Simulation summary

DFT (r2SCAN) gives monoclinic Sr2Nb3O8 (C2/m, monoclinic) an average volume per atom of 14.3 Å3/atom.
PET-OMat-S (machine-learned potential) gives orthorhombic WCrMn (Imma, orthorhombic) an average volume per atom of 12.8 Å3/atom.
DFT (r2SCAN) gives tetragonal Au4CuZnGa2 (P4/mmm, tetragonal) an average volume per atom of 15.8 Å3/atom.
rVV10 gives triclinic C6H16Al2Cl4N2 (P-1, triclinic) an average volume per atom of 11.1 Å3/atom.
vdW-DF-C09 predicts that MgScRhPt (F-43m) has an average volume per atom of 15.8 Å3/atom.
DFT (r2SCAN) gives tetragonal Pb2Cd2SnS5 (I4mm, tetragonal) (+0.5% biaxial strain parallel to (110)) an average volume per atom of 24.4 Å3/atom.
MACE-MPA-0+D3(BJ) (machine-learned potential) predicts that orthorhombic BaSi2 (+2.4% biaxial strain parallel to (100)) has an average volume per atom of 28.7 Å3/atom. Measurements on unstrained BaSi2 (Pnma) find a volume of 29.03 Å³/atom (diffraction).
PET-OMAD-S+D3(BJ) (machine-learned potential) gives monoclinic As2Se3 (C2/m, monoclinic) an average volume per atom of 21.3 Å3/atom. As measured, As2Se3 (C2/m) has a volume of 23.13 Å³/atom (diffraction).
DFT (r2SCAN) gives orthorhombic RuNi3Ge2Si2 (Amm2, orthorhombic) (under uniaxial strain of -2% in the [010] direction) an average volume per atom of 12.6 Å3/atom.
DFT (PBEsol) gives GdIn2 (P6/mmm) an average volume per atom of 24.7 Å3/atom.
DFT (r2SCAN) predicts that MgCd2S2Se (I4mm) has an average volume per atom of 20.5 Å3/atom.
DFT (LDA) predicts that hexagonal IrNi5 (P-62m, hexagonal) (-1.5% biaxial strain parallel to (0001)) has an average volume per atom of 10.6 Å3/atom.
hybrid DFT (HSE06) predicts that Ag2BrI (P4/mmm) has an average volume per atom of 27.0 Å3/atom.
CHGNet 0.3.0 (machine-learned potential) gives rhombohedral MnTeS2 (R-3m, rhombohedral) (-1% biaxial strain parallel to (0001)) an average volume per atom of 19.2 Å3/atom.
DFT (r2SCAN) gives NiPt (Pmma) (at 3 GPa) an average volume per atom of 13.0 Å3/atom.
EAM (force field) predicts that tetragonal PtCoCu6 (P4/mmm, tetragonal) (+1.6% biaxial strain parallel to (001)) has an average volume per atom of 11.8 Å3/atom.